DFT results

CuInSiO4 (I212121) by DFT-PBEsol => mean atomic volume 12.2 Å^3/atom
In$_4$Se$_3$S (R3m, No. 160), at 1 GPa by PBE+D3(BJ) => mean atomic volume 27.6 Å^3/atom
SrCu2O3 (Cmmm), -3.6% biaxial strain in the (010) plane by DFT-PBEsol => mean atomic volume 12.5 Å^3/atom
AsGa$_2$N$_3$ (Imm2, No. 44) by MACE-MPA-0+D3(BJ) (machine-learned potential) (remark: doubtful: it relaxed to a cell whose proportions differ from the given one's by over 8%) => mean atomic volume 12.9 Å^3/atom
MgCuO2 (Pmc21) by DFT-PBEsol => mean atomic volume 11.6 Å^3/atom
ZrLa$_2$N$_2$S$_2$ (P-6m2, No. 187) by DFT (LDA) => mean atomic volume 19.5 Å^3/atom
ZrHfSiGe (Pm, No. 6), -1% biaxial strain in the (001) plane by PET-MAD-S 1.6 (machine-learned potential) => mean atomic volume 17.7 Å^3/atom
TiZr$_2$Hf$_2$N$_5$ (R-3m, No. 166) by WC => mean atomic volume 11.3 Å^3/atom
TlSe-type InTlS$_2$ by DFT-PBEsol => mean atomic volume 24.8 Å^3/atom [measured: InTlS2 (P63/mmc): volume 23.43 Å³/atom (diffraction)]
MoB4 (Immm), -1% biaxial strain in the (001) plane by PET-MAD-S 1.6 (machine-learned potential) => mean atomic volume 8.2 Å^3/atom
TiSrO$_3$ (P6$_3$/mmc, No. 194), +1% uniaxial strain along [1-100] by DFT-PBEsol => mean atomic volume 12.2 Å^3/atom [measured: unstrained TiSrO3 (Pm-3m): volume 11.91 Å³/atom (diffraction)]
rocksalt CsI, -1.5% biaxial strain in the (001) plane by PBE+D3(BJ) => mean atomic volume 55.9 Å^3/atom [measured: unstrained CsI (Pm-3m): volume 47.62 Å³/atom (diffraction)]